DFT results

## tetragonal Fe3Pd2Pt (P4/mmm)
r²SCAN results
magnetic moment: 1.75 μB per atom

## trigonal Al2K24P6Sb6Si2Te (P-3)
r²SCAN results
theoretical density: 2.33 g cm⁻³
energy relative to the most stable decomposition products: 38 meV per atom
atomisation energy per atom: 2.43 eV/atom

## Fe4CoBe20Al5 (I-4)
r²SCAN results
theoretical density: 3.68 g cm⁻³
energy relative to the most stable decomposition products: 4 meV per atom
atomisation energy per atom: 4.13 eV/atom
total density of states (TDOS) at E_F: 0.26 per eV per atom

## rhombohedral Cr4CH3 (R-3m)
r²SCAN results
bulk modulus B: 117 GPa

## CaCdVO3Te (P4/nmm)
r²SCAN results
average volume per atom: 15.8 Å³/atom

## Mo3Co (Pm-3n)
r²SCAN results
G: 111 GPa
modulus of elasticity: 289 GPa

## skutterudite As3Ir
r2SCAN+rVV10 results
magnetic moment: 0.00 μB per atom

## orthorhombic CmSeI (Pmmn)
r2SCAN+rVV10 results
theoretical density: 6.83 g cm⁻³
energy relative to the most stable decomposition products: 26 meV per atom
atomisation energy per atom: 4.57 eV/atom

## monoclinic CoGeMn2 (Cm)
r²SCAN results
maximum atomic magnetic moment μ_max: 3.55 μB
magnetic polarization J: 0.00 T
absolute value of the spin polarization at E_F: 0.00 %
min(E_non-FM) − E_FM: -34 meV per magnetic atom
measured: CoGeMn2 (F-43m): saturation moment per atom = 0.7475 μB (polycrystal, 5 K, SQUID)

## rhombohedral AlMn4Ti4 (R-3)
r²SCAN results
remark: the magnetic order is undecided
maximum atomic magnetic moment μ_max: 2.86 μB
magnetic polarization J: 0.51 T
absolute value of the spin polarization at E_F: 30 %
min(E_non-FM) − E_FM: 57 meV per magnetic atom

## tetragonal CrHf3N3 (P4/mmm), double counting: following, bands: pbesol, kelvin: 600
PBEsol+DMFT at 600 K, paramagnetic results
charge gap of the paramagnetic DMFT solution: 0.0 eV
DMFT mass enhancement 1/Z: 2.31
Sommerfeld parameter γ per f.u. in dynamical mean-field theory (DMFT): 16.1 mJ/(mol K²)
local magnetic moment at long times in dynamical mean-field theory: 1.29 μB
DMFT instantaneous local magnetic moment: 2.27 μB

## tetragonal Fe10Nb3Sn5Ti2 (I4/mmm)
PBEsol+DMFT at 600 K with a fixed double counting results
magnetic-ion character at the poorer band edge in DMFT, set to 0 if gapless or if a wide band determines the gap: 0.00 %

## trigonal Ge2Se4Ta (P3)
r2SCAN+rVV10 results
maximum atomic magnetic moment μ_max: 0.23 μB
magnetic polarization J: 0.00 T
absolute value of the spin polarization at E_F: 0.00 %
min(E_non-FM) − E_FM: -4 meV per magnetic atom

## orthorhombic GaNiS4Sb (Pbca)
r2SCAN+rVV10 results
calculated minimum direct energy gap: 0.34 eV

## MgVSe2 (Pmma)
r2SCAN+rVV10 results
theoretical density: 5.02 g cm⁻³
energy relative to the most stable decomposition products: 22 meV per atom
atomisation energy per atom: 4.28 eV/atom

## orthorhombic Pb2SnSr3Zn (Imm2)
r²SCAN results
theoretical density: 6.13 g cm⁻³
energy relative to the most stable decomposition products: 50 meV per atom
atomisation energy per atom: 2.87 eV/atom
total density of states (TDOS) at E_F: 0.28 per eV per atom

## MAX-phase CCr2Ge
PBEsol results
bulk modulus B: 208 GPa
measured: bulk modulus = 169 GPa (anvil cell compression)

## tetragonal Fe2RhTa (P4/mmm)
r²SCAN results
maximum atomic magnetic moment μ_max: 2.99 μB
magnetic polarization J: 0.00 T
absolute value of the spin polarization at E_F: 0.00 %
min(E_non-FM) − E_FM: -4 meV per magnetic atom

## GeNb2O5 (P-1)
r²SCAN results
remark: the magnetic order is undecided
maximum atomic magnetic moment μ_max: 0.10 μB
magnetic polarization J: 0.01 T
absolute value of the spin polarization at E_F: 15 %

## sulvanite-type Cu3Se4Ta
r2SCAN+rVV10 results
G: 26 GPa
modulus of elasticity: 64 GPa

## NaFe3Pt2O9 (P63/mcm)
r2SCAN+U results
bulk modulus B: 190 GPa

## BPTeSe3 (P1)
r2SCAN+rVV10 results
theoretical density: 4.68 g cm⁻³
energy relative to the most stable decomposition products: 93 meV per atom
atomisation energy per atom: 3.49 eV/atom
total density of states (TDOS) at E_F: 0.08 per eV per atom

## orthorhombic IrO5V2 (Pmn21)
r2SCAN+U results
theoretical density: 7.47 g cm⁻³
energy relative to the most stable decomposition products: 78 meV per atom
total density of states (TDOS) at E_F: 0.18 per eV per atom

## orthorhombic ordered CuGe0.25Si0.75O3 (Pmm2)
r2SCAN+U+rVV10 results
average volume per atom: 11.3 Å³/atom

## InAlSi2S6 (P1)
r²SCAN results
bulk modulus B: 27 GPa

## cubic AsCaIr (P213)
r²SCAN results
line resistivity at 8 nm linewidth and 300 K (square cross-section, r2SCAN): 71.2 micro-ohm cm

## monoclinic HfSbSe4 (C2/m), ISPIN = 1
r2SCAN+rVV10 results
theoretical density: 6.34 g cm⁻³
atomisation energy per atom: 4.24 eV/atom

## orthorhombic ordered Ga0.5Al0.5OHF2 (Imma)
HSE06 results
magnetic moment: 0.00 μB per atom

## tetragonal perovskite BaO3Ti, (110) face
r²SCAN results
specific surface energy: 1.15 J/m^2

## monoclinic AgCsI2 (C2/c)
the RPA on the volume (on r2SCAN's orbitals) results
V_0 (RPA): 42.27 Å³/atom

## MnTiN2 (Pna21)
r²SCAN results
magnetic moment: 0.00 μB per atom

## TeS2 (P21212)
r2SCAN+rVV10 results
calculated energy band gap: 1.21 eV